First-principles data

Task: estimate the r2SCAN result for CeRuC2 (space group Cmcm).
Answer: E_form -0.31 eV per atom

Task: estimate the r²SCAN+rVV10 result for the (11-20) surface of Sc3MgAu4 (space group R-3m).
Answer: E_vac − EF 3.86 eV

Task: estimate the r2SCAN result for Mn4Fe2Ga3 (space group P-3m1).
Answer: average volume per atom 13.6 A^3/atom

Task: estimate the HSE06 result for La3InTe2 (space group Immm).
Answer: calculated bandgap energy 0.00 eV

In the lab, Fe2SiO4 (Fd-3m) shows a volume of 9.98 Å³/atom (293 K, diffraction).
Task: estimate the r²SCAN+U result for γ-ferrous orthosilicate.
Answer: average volume per atom 10.0 A^3/atom

Q: What does r2SCAN give for the (20-21) surface of SrRh6As4 (space group P-6m2)?
A: The surface energy γ is 1.14 J m⁻².

Q: What does r²SCAN+rVV10 give for the (11-20) surface of rhombohedral Ca-La-In compound Ca3LaIn4 (space group R-3m, No. 166)?
A: The E_vac − EF is 3.16 eV.

Q: What does r²SCAN+rVV10 give for the (001) surface of tetragonal RbMg4As2P (space group P4/mmm, No. 123)?
A: The surface energy γ is 0.35 J m⁻².